Computed values

Compound & Space group & Case & Theory & Remark & Mean atomic volume [A^3/atom] & experiment \\
\hline
Zr4Fe2IrRh & P4/mmm & - & PET-OMat-S (machine-learned potential) & - & 17.2 & - \\
Rh-Au-Mg compound Rh$_{4}$AuMg$_{3}$ & No. 141 & - & DFT (PBEsol) & - & 14.8 & - \\
C$_{5}$H$_{5}$Br$_{2}$N & No. 29 & under 3 GPa pressure & vdW-DF-C09 & doubtful: it relaxed to a cell whose proportions differ from the given one's by over 8% & 11.0 & C5H5Br2N (Pca21) at ambient pressure: volume = 13.58 Å³/atom (297 K, diffraction) \\
Be$_{2}$Hg$_{3}$SSe$_{4}$ & No. 119 & - & r2SCAN meta-GGA & - & 23.4 & - \\